DFT results

C4 Mg6 O7 Si4 [#164] / DFT (PBEsol) / bulk elastic modulus: 178 GPa
Cs2 Na1 Ni3 Rh1 Te6 [#166] / DFT (r2SCAN) / bulk elastic modulus: 33 GPa
Hf3 Ni3 Sc1 Te8 Tl1 [#156] / DFT (r2SCAN) / bulk elastic modulus: 22 GPa
gold(I) sulfide [#224] / r2SCAN+rVV10 / bulk elastic modulus: 83 GPa [measured: bulk modulus = 16.4 GPa (cubic cuprite-type, powder, 300 K, diamond-anvil cell synchrotron XRD)]
NiTa2O6 [Pbcn] / r2SCAN+U / bulk elastic modulus: 172 GPa
Cu1 Li1 Rh1 Sb1 [#129] / DFT (PBEsol) / bulk elastic modulus: 119 GPa
Sn2Ta2O7 [Fd-3m] / DFT (r2SCAN) / bulk elastic modulus: 166 GPa
Ag2NiMnO4 [P2/m] / r2SCAN+U / bulk elastic modulus: 153 GPa
La1 S2 Te4 Y1 [#38] / r2SCAN+rVV10 / bulk elastic modulus: 50 GPa
BiIn3Te4 [I4/mmm] / r2SCAN+rVV10 / bulk elastic modulus: 47 GPa
Li2PbNiO4 [P2/c] / r2SCAN+U / bulk elastic modulus: 108 GPa
N2 Y1 Zr1 [#227] / DFT (r2SCAN) / bulk elastic modulus: 217 GPa